Mg-Hf-Zn compound MgHfZn (space group P4/nmm) by r2SCAN meta-GGA → nearest-neighbour bond length d(Mg–Zn) 2.80 angstrom, nearest-neighbour bond length d(Hf–Zn) 2.88 angstrom
LiCm2HO3 (space group Immm) by r2SCAN meta-GGA → Bader partial charge averaged over Li sites 0.87 e, average Bader charge of Cm 2.01 e, Bader partial charge averaged over O sites -1.40 e, Bader partial charge averaged over H sites -0.67 e
molybdenum chromium zinc carbide (Mo2Cr4Zn3C3) (space group C2/c) by r2SCAN meta-GGA → Mo 4d orbital occupancy per atom 5.2, centroid of the occupied Mo 4d PDOS (EF = 0) -3.17 eV, Cr 3d orbital occupancy per atom 5.2, centroid of the occupied Cr 3d PDOS (EF = 0) -2.56 eV, Zn 3d orbital occupancy per atom 9.9, centroid of the occupied Zn 3d PDOS (EF = 0) -7.30 eV
AcPdSbH (space group P3m1) by r2SCAN meta-GGA → real part of the dielectric constant at a wavelength of 633 nm 1.9, imaginary part of the dielectric function at 633 nm 3.2
Tl3Nd2NpS6 (space group C2/m) by r2SCAN+rVV10 → electron density-of-states effective mass 3.2 m₀, conduction band effective density of states Nc at 300 K 1.4e+20 per cm³, E(next same-spin CB) − E(lowest CB) 0.03 eV, effective mass of holes 6.5 m₀, hole density-of-states effective mass 5.6 m₀, effective density of states in the valence band at 300 K 3.3e+20 per cm³
CaPtZn2 (space group Cmcm) by r2SCAN meta-GGA → Im ε_inter at ħω = 0.5 eV 66, Im ε_inter at ħω = 0.75 eV 43, Im ε_inter at ħω = 1 eV 43, Im ε_inter at ħω = 1.25 eV 33, Im ε_inter at ħω = 1.5 eV 26, Im ε_inter at ħω = 2 eV 16
Cu6Ga2Al (space group C2/m) by r2SCAN meta-GGA → ρλ figure of merit along the worst transport axis 10.1 ×10⁻¹⁶ Ω m²
V4Mn5Fe (space group P4/mmm) by r2SCAN meta-GGA → plasma frequency ωp 3.29 eV, root-mean-square Fermi velocity 2.85 ×10⁵ m/s, λ × ρ0 15.4 ×10⁻¹⁶ Ω m², smallest principal plasma frequency 2.51 eV, maximum plasma energy ħω_p 3.62 eV, product of resistivity and electron mean free path along the most favourable axis 12.0 ×10⁻¹⁶ Ω m²
C5H5O3N (space group P-1) by r2SCAN+rVV10 → average volume per atom 9.0 Å³ per atom [lab value: volume = 10.03 Å³/atom (293 K, diffraction)]
Er-Mg-Pd compound ErMgPd (space group P-62m) by r2SCAN meta-GGA → modulus of rigidity (G) 20.3 GPa, elastic modulus (E) 56.0 GPa, Poisson's ratio 0.38, ρ_calc 7.85 g/cm3, bulk modulus of elasticity 79.7 GPa, Ranganathan–Ostoja-Starzewski anisotropy index 0.22
C6H5BrN2O (space group P21/c) by r2SCAN+rVV10 → average QTAIM atomic volume of C 9.2 Å^3, average QTAIM atomic volume of H 4.8 Å^3, average QTAIM atomic volume of O 17.5 Å^3, average QTAIM atomic volume of N 16.1 Å^3, average QTAIM atomic volume of Br 37.5 Å^3
barium palladium telluride (BaPdTe) (space group P-6m2) by r2SCAN+rVV10 → conduction-band effective mass parallel to the ab plane 0.44 m₀, me* along c 1.3 m₀